Crystal, Symmetry, Theory, Result, expt.
FeO(O2)(SO4), P-1, r2SCAN+rVV10, stiffness coefficient c45 -0.4 GPa; stiffness coefficient c46 -3.5 GPa; stiffness coefficient c56 -0.2 GPa, -
CsCuTeBr6, C2, r2SCAN+rVV10 shifted to the HSE06 gap, refractive index n (λ → ∞) 2.21; ε_inf 4.89; refractive index n (λ = 589 nm) 2.61; birefringence in the long-wavelength limit 0.149; double refraction for 589 nm light 0.552; direct absorption onset at α = 1 μm⁻¹ 2.26 eV, -
MnInZrS3, Cmcm, r²SCAN, manganese electric field gradient (V_zz) -5.96 ×10²¹ V/m²; quadrupole asymmetry parameter for manganese 0.02; abs(C_Q) for Mn 47.6 MHz; highest zero-field quadrupole resonance frequency of the Mn nuclei 14.3 MHz; indium electric field gradient (V_zz) -2.77 ×10²¹ V/m²; quadrupole asymmetry parameter for indium 0.29, -
TlAtBr4, C2/c, r2SCAN+rVV10, Tl 6s orbital occupancy per atom 1.2; mean energy of the filled thallium 6s states measured from the valence band edge -6.18 eV; Tl 6p orbital occupancy per atom 1.4; At 6p orbital occupancy per atom 4.7; mean energy of the filled astatine 6p states measured from the valence band edge -1.25 eV; Br 4p orbital occupancy per atom 5.2, -
YHfRh, Pnma, r²SCAN, ε_2^inter(0.5 eV) 69; ε_2^inter(0.75 eV) 39; ε_2^inter(1 eV) 25; ε_2^inter(1.25 eV) 19; ε_2^inter(1.5 eV) 20; ε_2^inter(2 eV) 17, -
Cs2Sn2Se3, P-1, HSE06, calculated min. direct gap 1.90 eV; calculated E_g^SOC 1.79 eV; calculated SOC-corrected minimum direct gap 1.87 eV, -
TlTaSBr4, C2, r2SCAN+rVV10, minimum Ta–S interatomic distance 2.17 Å; minimum Ta–Br interatomic distance 2.53 Å; minimum Tl–Br interatomic distance 3.43 Å, -
Ag2Mg2SeO6, C2/m, r²SCAN, stiffness coefficient c44 9.0 GPa; stiffness coefficient c55 12.9 GPa; stiffness coefficient c66 75.3 GPa; stiffness coefficient c15 3.7 GPa; stiffness coefficient c25 5.7 GPa; stiffness coefficient c35 36.8 GPa, -
Hf4Cr2In5, P2/m, r²SCAN, Hf 5d partial density of states at the Fermi level per eV per Hf atom 0.48; Cr 3d partial density of states at the Fermi level per eV per Cr atom 0.40; In 5s partial density of states at the Fermi level per eV per In atom 0.016; In 5p partial density of states at the Fermi level per eV per In atom 0.17, -
CsCl-type LuRh, -, r²SCAN, V/N 18.5 Å^3/atom, volume 18.53 Å³/atom (diffraction)
Gd2OsIrP2O2, P-4m2, r²SCAN, Bader volume averaged over Gd sites 15.2 Å3; Bader volume averaged over Os sites 18.1 Å3; Bader volume averaged over Ir sites 18.7 Å3; Bader volume averaged over P sites 17.7 Å3; Bader volume averaged over O sites 12.7 Å3, -
MnP-type platinum monogermanide, Pnma, r²SCAN, stiffness coefficient c44 75.2 GPa; stiffness coefficient c55 85.2 GPa; stiffness coefficient c66 57.4 GPa, -
Ni7Ge8, P2/m, r²SCAN, Ni 3d orbital occupancy per atom 8.9; normalized first moment of the occupied Ni 3d projected density of states about E_F -2.45 eV; Ge 4s orbital occupancy per atom 1.5; normalized first moment of the occupied Ge 4s projected density of states about E_F -9.08 eV; Ge 4p orbital occupancy per atom 2.8; normalized first moment of the occupied Ge 4p projected density of states about E_F -4.19 eV, -
AcBeUN3, P21/m, r²SCAN, N(E_F) with SOC 0.16 per eV per atom, -
barium triselenide (BaSe3), P21212, r2SCAN+SOC, VB spin splitting 25 meV; energy separation of the spin-split conduction bands 0.00 meV; coefficient α of the linear-in-k spin splitting in the conduction band 0.13 eV Å, -
Gd2Mn3Cu9P7, P-6, r²SCAN, ε_2^inter(3 eV) 15; ε_2^inter(5 eV) 8.7, -
Cs2K2Cd3O5, P-1, r2SCAN shifted to the HSE06 gap, refractive index n (λ → ∞) 1.91; ε_inf 3.66; refractive index n (λ = 589 nm) 2.01; birefringence in the long-wavelength limit 0.046; double refraction for 589 nm light 0.069; direct absorption onset at α = 1 μm⁻¹ 2.64 eV, -
Ni3ZnSi2, P1, r²SCAN, Bader volume averaged over Ni sites 11.4 Å3; Bader volume averaged over Zn sites 10.5 Å3; Bader volume averaged over Si sites 11.5 Å3, -
La2Ir3ZnGa4, P-4m2, r²SCAN, N(E_F) with SOC 0.67 per eV per atom, -
C12H22N2O3S, Pc, r2SCAN+rVV10, effective mass of holes at 8° to the bc-plane normal 8.7 m0, -
FeCoAs, P-62m, r²SCAN, D(E_F) 0.28 per eV per atom, -
LiMn(PO4)2, P-1, HSE06, largest magnitude of the magnetisation integrated over one Mn-centred atomic sphere 2.57 μ_B; largest magnitude of the magnetisation integrated over one O-centred atomic sphere 0.35 μ_B, -
C3H3AgN2O3S, P21/c, r2SCAN+rVV10, electron band mass 1.80 m0, -
Cs2CaEuBi2, P-4m2, r2SCAN+rVV10, abs(m_spin) on Eu (SOC) 6.92 μ_B, -
NiIr3B3, R-3, r²SCAN, 400–700 nm absorption cross section per volume of a sphere in water in the small-particle limit 14 μm²/μm³; 700–1350 nm absorption cross section per volume of a sphere in water in the small-particle limit 4.7 μm²/μm³, -
LaMg6Ag2, P4/mmm, r²SCAN, ε_2^inter(0.5 eV) 77; ε_2^inter(0.75 eV) 37; ε_2^inter(1 eV) 29; ε_2^inter(1.25 eV) 31; ε_2^inter(1.5 eV) 30; ε_2^inter(2 eV) 18, -
In2Ta3Se6, P-6m2, r2SCAN+rVV10, minimum Ta–Se interatomic distance 2.58 Å; minimum In–Se interatomic distance 3.21 Å, -
Cs3P2Cl9, P-3m1, r2SCAN+rVV10, splitting of the top two valence bands 1.47 eV, -
BaCuRuF7, Cc, r²SCAN, site-projected magnetic moment of Cu 0.72 μ_B; site-projected magnetic moment of Ru 0.66 μ_B, -
BaIn2Sn8, C2/m, r²SCAN, N(E_F) with SOC 0.42 per eV per atom, -
Zr2Cu2Sn, P4/mbm, r²SCAN, ε_2^inter(0.5 eV) 64; ε_2^inter(0.75 eV) 42; ε_2^inter(1 eV) 34; ε_2^inter(1.25 eV) 29; ε_2^inter(1.5 eV) 25; ε_2^inter(2 eV) 20, -
K3TlPa2Te6, C2/m, r2SCAN+rVV10, Pa 5f orbital occupancy per atom 1.8; mean energy of the filled protactinium 5f states measured from the valence band edge -0.67 eV; Te 5s orbital occupancy per atom 1.7; mean energy of the filled tellurium 5s states measured from the valence band edge -10.66 eV; Te 5p orbital occupancy per atom 4.6; mean energy of the filled tellurium 5p states measured from the valence band edge -2.21 eV, -